DFT results

Formula & Symmetry & Theory & Remark & Bulk modulus [GPa] & experiment \\
\hline
Cd4ZnHg3Se8 & Cm & PET-MAD-S 1.6 (machine-learned potential) & - & 49 & - \\
monoclinic AlSc$_2$N$_3$ & C2/m, monoclinic & PBE & - & 210 & - \\
In2AsP & P-4m2 & r2SCAN & - & 63 & - \\
monoclinic Na$_4$K$_4$Si$_3$GeAs$_8$ & C2, monoclinic & PET-OMAD-S (machine-learned potential) & - & 23 & - \\
Mn & Fm-3m & PET-OMat-S (machine-learned potential) & - & 75 & Mn (I-43m): bulk modulus = 131 GPa (powder, X-ray diffraction in a diamond anvil cell to 42 GPa) \\
orthorhombic Pt$_2$Pd$_3$NiSi$_3$ & Amm2, orthorhombic & SevenNet-l3i5 (machine-learned potential) & - & 191 & - \\
rhombohedral GaBP$_2$ & R3m, rhombohedral & PET-OMAD-S (machine-learned potential) & - & 109 & - \\
rhombohedral Al$_9$Sr$_4$Ba & R$\bar{3}$m, rhombohedral & PET-MAD-S 1.6 (machine-learned potential) & - & 44 & - \\
trigonal In$_3$NPAs & P3m1, trigonal & PET-MAD-S 1.6 (machine-learned potential) & - & 74 & - \\
In2MnFeO6 & P-6m2 & MACE-MPA-0 (machine-learned potential) & not the ground state & 149 & - \\
rhombohedral In$_2$CS & R3m, rhombohedral & MACE-MPA-0 (machine-learned potential) & - & 26 & - \\
tetragonal NbTaC$_2$ & P4/mmm, tetragonal & PET-OMat-S (machine-learned potential) & - & 301 & - \\
RuNiSi4 & P4/mmm & MACE-MPA-0 (machine-learned potential) & doubtful: it relaxed to a cell whose proportions differ from the given one's by over 8% & 168 & - \\
monoclinic NiPtPdCo & Pm, monoclinic & PET-OMat-S (machine-learned potential) & - & 167 & - \\
Sn2GeSi & R3m & PET-OMat-S (machine-learned potential) & - & 44 & - \\
monoclinic Al$_2$In$_3$PAs$_4$ & Cm, monoclinic & PET-OMat-S (machine-learned potential) & - & 57 & - \\